DFT results

DFT-r2SCAN run on Mg2CdZnO4 in P3m1, No. 156, biaxially strained by +3.6% in the (11-20) plane finished: calculated band-gap energy = 1.01 eV
PBE0@PBE run on rock-salt RbI in Fm-3m, at 1.5 GPa finished: calculated band-gap energy = 5.76 eV [expt.: RbI (rocksalt, Fm-3m) at ambient pressure: band gap = 6.1 eV]
PBE0 run on rhombohedral perovskite LaAlO3, uniaxially strained by +2.25% along [11-20], zero transverse strain finished: calculated band-gap energy = 6.04 eV [expt.: unstrained LaAlO3 (perovskite, R-3c): band gap = 5.6 eV]
DFT-r2SCAN run on Ga3N2P in P3m1, -1% biaxial strain in the (0001) plane finished: calculated band-gap energy = 0.00 eV
r²SCAN+rVV10 run on Lu4IrAuAg2 in R-3m, -2.4% uniaxial strain along [0001] finished: calculated band-gap energy = 0.00 eV
PBE+D3 run on KLiSO in P3m1 finished: calculated band-gap energy = 0.53 eV
HSE06@PBE run on GeSe2 in Ibam, No. 72 finished: calculated band-gap energy = 1.73 eV [expt.: GeSe2 (amorphous): optical gap = 2.2 eV (optical absorption)]
DFT-HSE06 run on cubic Ag2O in Pn-3m finished: calculated band-gap energy = 1.12 eV [expt.: band gap = 1.2 eV (approximate value)]
r²SCAN+D4 run on SrZnO2 in Pnma finished: calculated band-gap energy = 2.78 eV [expt.: SrZnO2 (Pnma): band gap = 3.95 eV (nanostructure, optical absorption edge)]
HSE06@PBE run on Zr3SiO8 in P-43m, No. 215 finished: calculated band-gap energy = 5.92 eV
HSE06@PBE run on Pb2HfSnO6 in I4mm, No. 107 finished: calculated band-gap energy = 3.51 eV
GW (G₀W₀@PBE) run on B3 ZnO finished: calculated band-gap energy = 1.58 eV [expt.: band gap = 3.27 eV (zinc blende)]
DFT-PBE run on Cs2SnBr3I3 in Fmm2, -1.2% biaxial strain in the (100) plane finished: calculated band-gap energy = 0.58 eV [expt.: unstrained Cs2SnBr3I3 (cubic, Fm-3m): band gap = 1.43 eV]
DFT-r2SCAN run on Ga2SbAs in P3m1, No. 156 finished: calculated band-gap energy = 0.00 eV [expt.: GaAs0.5Sb0.5 (alloy, F-43m): band gap = 0.81 eV]
DFT-PBEsol run on NaCu3HfSe4 in P-43m, No. 215 finished: calculated band-gap energy = 1.24 eV
DFT-r2SCAN run on Al2TeS in Fmmm, No. 69, using the In2TeS cell parameters (remark: doubtful: the gap is so narrow that the bands may be crossed or inverted) finished: calculated band-gap energy = 0.03 eV